Calculated properties

crystal; symmetry; case; functional; remark; result; experiment
HfZrBr₄Cl₄; No. 3; -; rSCAN; -; calculated electronic band gap 3.23 eV; -
AgCuS; No. 62; -; AM05; -; E_f -0.05 eV per atom; -
Ag₂Ga₂Se₃Te; No. 156; -; PBE+D3; -; DOS within ~0.2 eV of E_F 0.469 states/eV per atom; -
zinc-blende ScN; No. 216; -; PBE; -; static relative permittivity 13.4; ScN (Fm-3m): static permittivity 29.5 (film, spectroscopic ellipsometry)
SnSi5; Imm2; -; BLYP; -; m_h* (harmonic average over directions) 0.165 m₀; -
ZnCr₂O₂Se₂; No. 8; FM state; PBE; -; net spin moment 0.86 μB/atom; -
Bi₂PCl; No. 156; -; rev-vdW-DF2; -; atomic volume 28.1 Å3/atom; -
Pd₂GeIn; No. 21; -; SCAN; -; calculated electronic band gap 0.00 eV; -
NbTaSTe₃; No. 156; -; vdW-DF-cx; -; DOS within ~0.2 eV of E_F 1.105 states/eV per atom; -
Ba₂ScNbO₆; No. 123; -; PBEsol; -; "G_Hill 97.08 GPa; Hill Young's modulus E_H 241.1 GPa; c11 316.6 GPa; c12 88.64 GPa; c13 81.48 GPa"; -
Pb₂SeTe; No. 123; -; PBEsol; -; E_f -0.42 eV per atom; -
MoN2; P63/mmc; -; PBEsol; -; atomic volume 9.3 Å3/atom; -
Ge₂PbC₃; -; 2D sheet; PBEsol; -; "cell parameter a 2.971 Å; average nearest-neighbor distance 1.947 Å; thickness d from the bottommost to the topmost atom 7.587 Å; smallest first-neighbour distance of carbon 1.767 Å; maximum distance from C to its first-shell neighbors 2.005 Å"; -
BiSb₃Te₆; No. 160; uniaxial strain ε = +2.4% along [11̄00]; PBE+D3(BJ); -; "elastic strain energy 2.837 meV per atom; uniaxial tensile stress (negative in compression) 1.193 GPa"; -
InGaAlN₃; No. 156; -; B3LYP; -; calculated minimum direct band gap 2.429 eV; -
SiO₂; No. 152; -; PW91; -; atomic volume 13.4 Å3/atom; volume 13.03 Å³/atom (diffraction)
D022 MoAl₃; -; -; LDA; without LO-TO splitting; highest Γ-point phonon frequency 383 cm-1; -
SrLaAuSi₃; No. 38; -; PBE; doubtful; DOS within ~0.4 eV of E_F 0.426 states/eV per atom; -
Bi₃Se₄; No. 166; -; PBE+D3(BJ); -; DOS within ~0.2 eV of E_F 0.396 states/eV per atom; -
PdSe; Fm-3m; -; PBE; -; "DOS within ~0.2 eV of E_F 0.593 states/eV per atom; average Fermi velocity 9.333 10⁵ m/s; relative energy vs. the P42/m polymorph 116.8 meV per atom"; -
Ta₂Nb₄Se₁₅; No. 8; -; r2SCAN; doubtful: the gap is so narrow that the bands may be inverted; m_h* (harmonic average over directions) 1.130 m₀; -
V₉GaGeSi; No. 25; -; PBE; -; E_f -0.32 eV per atom; -
Cr₃MnAs₄; No. 10; -; MACE-MPA-0 (machine-learned potential); -; E_f -0.20 eV per atom; -
Lu8Te; P-62m; -2% uniaxial strain along [11-20]; PET-OMat-S (machine-learned potential); -; atomic volume 28.6 Å3/atom; unstrained Lu8Te (P-62m): volume 28.74 Å³/atom (diffraction)